Computed values

ordered ZnSe0.75Te0.25 [Cm]; DFT (PBEsol); volume per atom 24 A^3/atom
zinc-blende BP [F-43m], +1% uniaxial strain along [110]; WC; volume per atom 12 A^3/atom [lab value: unstrained BP (F-43m): volume = 11.77 Å³/atom (diffraction)]
D019 Ti3Sn [P63/mmc]; DFT (PBEsol); volume per atom 17 A^3/atom
InGaAs2 [R-3m]; HISS; volume per atom 26 A^3/atom
BiCu2Hg [Pmmn]; N12; volume per atom 20 A^3/atom
CaLa2InS [P4/mmm]; BLYP+U; volume per atom 34 A^3/atom
CuMoRu2 [I4/mmm]; DFT-LDA; volume per atom 13 A^3/atom
rhombohedral Al4C3, +1% uniaxial strain along [11-20]; DFT (PBEsol); volume per atom 12 A^3/atom [lab value: unstrained Al4C3 (R-3m): volume = 11.42 Å³/atom (diffraction)]